Computed values

formula & space group & case & method & remark & result & expt. \\
\hline
AuCu4Sn & F-43m, No. 216 & - & r2SCAN meta-GGA & without LO-TO splitting & maximum zone-center phonon frequency (no LO-TO splitting) 311 1/cm & - \\
Ag2GaO4Sb & P-3m1, No. 164 & - & DFT (PBEsol) & - & lowest optical phonon frequency at Γ (imaginary shown as negative) 21.16 1/cm & - \\
Br4CaPb3Te2 & Pm, No. 6 & - & r2SCAN+rVV10 & - & mean atomic volume 34.3 Å³/atom & - \\
H2LaO2Y & P-4m2, No. 115 & 1/1 SL & SevenNet-0 (machine-learned potential) & - & mean atomic volume 13.7 Å³/atom & - \\
wurtzite gallium(III) nitride & - & - & DFT (PBEsol) & - & E_form -0.59 eV per atom & formation enthalpy = -160 kJ/mol, or -0.81 eV/atom (298 K, thermochemical tables) \\
In2Al2N3As & C2 & on the lattice of In2Al2N3P & mBJ & - & computed direct gap Eg,dir 0.977 eV & - \\
Ti2TaSn & Cmcm & - & DFT (PBEsol) & without LO-TO splitting & maximum zone-center phonon frequency (no LO-TO splitting) 289 1/cm & - \\
AlHfIrOs & F-43m, No. 216 & - & MGGAC & doubtful & electron effective mass m* 0.46 mₑ & - \\
C6Si5Sn & Pmm2, No. 25 & - & EV93 & - & electron effective mass m* 0.29 mₑ & - \\
magnesia & P6_3/m, No. 176 & - & r2SCAN meta-GGA & - & C33 182.2 GPa; C44 40.78 GPa; ν_VRH 0.337; longitudinal wave speed cL in a polycrystal 8.026 km s⁻¹; shear sound speed (polycrystalline) 3.976 km s⁻¹; Debye temperature from elastic constants 549.2 K & MgO (Fm-3m): Poisson's ratio = 0.18 (295 K, Voigt-Reuss-Hill average of measured elastic constants), transverse speed of sound = 5.76 km/s (293 K), Debye temperature = 945 K (300 K, from elastic constants); MgO (rock salt, Fm-3m): longitudinal speed of sound = 9.71 km/s (polycrystal) \\
ordered Hf1.5Ti1.5MoGa2 & C2/m, No. 12 & - & vdW-DF2 & doubtful: it includes the strain energy of another functional's geometry & E_form -0.21 eV per atom & - \\
hexagonal boron nitride & - & under an applied pressure of 6 GPa & GFN1-xTB (tight binding) & - & mean atomic volume 7.8 Å³/atom & BN (P63/mmc) at ambient pressure: volume = 9.04 Å³/atom (diffraction) \\